First-principles data

TiV2W in Immm, -2% biaxial strain in the (100) plane; hybrid DFT (HSE06); volume per atom 14.4 Å³/atom
PbLa3N2 in #139; revTPSS (remark: doubtful: it includes the strain energy of another functional's geometry); E_form -1.07 eV/atom
TiNi3Al5 in Imm2; PBEsol+DMFT; largest long-lived d-shell local moment in the paramagnetic state 0.174 Bohr magnetons; largest instantaneous d-shell magnetic moment 1.620 Bohr magnetons; quasi-particle mass in units of the bare band mass 1.113
PtCo2 in #63, -3.6% uniaxial strain along [100]; r2SCAN+rVV10; total magnetic moment per atom 1.40 μB/atom
V3NbCN3 in #156; OFR2 (remark: doubtful); volume per atom 9.4 Å³/atom
In3Ni4 in #139; MACE-MPA-0 (machine-learned potential) (remark: doubtful: it relaxed to a cell whose proportions differ from the given one's by over 8%); C44 29.56 GPa; Voigt-Reuss-Hill Poisson ratio ν_VRH 0.410
ordered W0.5Mo0.5 in #227; PET-OMat-S (machine-learned potential); volume per atom 16.0 Å³/atom
AgErTe2 in #113, at 4 GPa; N12-SX; largest single-site spin moment (m_max) 2.984 Bohr magnetons
Pd3Co4 in #166; DFT (r2SCAN); density of states N(E) averaged over approximately EF ± 0.2 eV 0.871 states/eV per atom; spin polarisation in the vicinity of the Fermi level -66.37 %; largest single-site spin moment (m_max) 2.078 Bohr magnetons
Fe4CrV5 in #123; TM (remark: doubtful: it includes the strain energy of another functional's geometry); E_form -0.13 eV/atom
Bi2Sn8AsP3 in #6; hybrid DFT (HSE06) (remark: doubtful: it includes the strain energy of another functional's geometry); E_form 0.09 eV/atom
Th3P4-type La3Te4, +2% uniaxial strain along [110], other dimensions held; DFT (r2SCAN); mean nearest-neighbour (NN) spacing 3.281 angstrom; shortest Te–X distance (X in the first shell) 3.274 angstrom; longest Te–X distance (X = first-shell neighbor) 3.750 angstrom
Cu5Hg in #189; r2SCAN+D4+SOC; density of states N(E) averaged over approximately EF ± 0.2 eV 0.274 states/eV per atom
rock salt YN in #225, -1% uniaxial strain along [001]; hybrid DFT (HSE06); volume per atom 14.5 Å³/atom; vs measured: unstrained YN (Fm-3m): volume 14.50 Å³/atom (diffraction)
CaSrB4C4 in #125; DFT (r2SCAN); E_form -0.45 eV/atom
Cs2GeClBr3 in #71; vdW-DF-C09; hole effective mass (harmonic mean over directions) 0.217 m0
YSeF in #12; SCAN+rVV10; computed smallest direct gap 2.797 eV
TiAu4 in Pnma, -0.75% biaxial strain in the (001) plane; hybrid DFT (HSE06); volume per atom 16.8 Å³/atom
GaAlLi2Se4 in #82; PBEsol+SOC; hole effective mass (harmonic mean over directions) 0.472 m0
NiFe2Mn in #123; MEAM (force field); volume per atom 11.8 Å³/atom
ilmenite TiNiO3 in #148; DFT (PBEsol) (remark: doubtful); hole effective mass (harmonic mean over directions) 3.455 m0
TiCrN in P4/nmm; rVV10; volume per atom 10.6 Å³/atom
SnIn4Ni3 in #99, +1.5% uniaxial strain along [110]; DFT (PBEsol) (remark: doubtful); density of states N(E) averaged over approximately EF ± 0.2 eV 0.479 states/eV per atom
Cu2Co in #164, -1.5% biaxial strain in the (0001) plane; DFT (PBEsol); unit-cell edge length a 2.441 angstrom; c lattice constant 6.268 angstrom; mass density 9.553 g cm⁻³; mean nearest-neighbour (NN) spacing 2.441 angstrom; shortest Cu–X distance (X in the first shell) 2.441 angstrom; longest Cu–X distance (X = first-shell neighbor) 2.539 angstrom
CrB-type NbB in #63, +0.75% biaxial strain in the (001) plane; DFT (r2SCAN); longest B–X distance (X = first-shell neighbor) 1.876 angstrom; strain component in the direction normal to (001) -0.396 %
HfGeO4 in #65; WC; volume per atom 11.0 Å³/atom; vs measured: HfGeO4 (I41/a): volume 10.34 Å³/atom (diffraction)
Nb2CrCN2 in #139; PET-OMat-S (machine-learned potential); volume per atom 10.7 Å³/atom
Ga2Mg3O6 in #160; LMBJ; effective mass of electrons 0.42 m0
NiCo2Fe5 in #22; DFT (PBEsol); unit-cell edge length a 4.874 angstrom; b lattice parameter 7.246 angstrom; c lattice constant 9.921 angstrom; mass density 8.641 g cm⁻³; mean nearest-neighbour (NN) spacing 2.437 angstrom
VW2Se6 in P-31m; r2SCAN+rVV10; mass density 8.007 g cm⁻³; mean nearest-neighbour (NN) spacing 2.496 angstrom; unit-cell edge length a 5.765 angstrom; c lattice constant 6.430 angstrom; average nearest-neighbor distance at the 6-coordinate W site 2.535 angstrom
BaVCoP2 in I-4m2; LAK; total magnetic moment per atom 0.53 μB/atom
Sc2Fe2CSn2 in #12, no spin; DFT (PBEsol); volume per atom 16.0 Å³/atom